With r2SCAN+SOC, we obtain for Ca2PtRh3 (R-3m) a mean atomic volume of 18 Å3/atom. Calculations on HfPt2Zn (P4/mmm) with HSEsol+SOC yield a mean atomic volume of 16 Å3/atom. Calculations on Sc4AsSbPBi (P2/m) with HSE06 hybrid DFT yield a mean atomic volume of 23 Å3/atom. With r2SCAN meta-GGA, we obtain for Ni5Ta (F-43m) a mean atomic volume of 12 Å3/atom. Calculations on Co3NbSi4 (R3) with DFT-LDA yield a mean atomic volume of 12 Å3/atom. Calculations on As5GaIn4 (Imm2) with GGA-PBEsol yield a mean atomic volume of 27 Å3/atom. Calculations on S2Se3Zn5 (R-3m) with HSE06 hybrid DFT yield a mean atomic volume of 18 Å3/atom. With MACE-MPA-0 (machine-learned potential), we obtain for BiCsNa2 (Pmmn) (-1% uniaxial deformation along [010]) a mean atomic volume of 41 Å3/atom. Calculations on fluorite-type PtSn2 ((110)-plane biaxial strain: +2.4%) with PET-OMAD-S (machine-learned potential) yield a mean atomic volume of 23 Å3/atom. Experiment gives unstrained PtSn2 (Fm-3m) a volume of 22.19 Å³/atom (diffraction). Calculations on MgN2Zr (I41/amd) with r2SCAN meta-GGA yield a mean atomic volume of 11 Å3/atom. Calculations on InS3Sb (Cmc21) with PET-OMat-S+D3(BJ) (machine-learned potential) yield a mean atomic volume of 23 Å3/atom. With PET-OMat-S (machine-learned potential), we obtain for Al3AsP2 (P3m1) a mean atomic volume of 22 Å3/atom.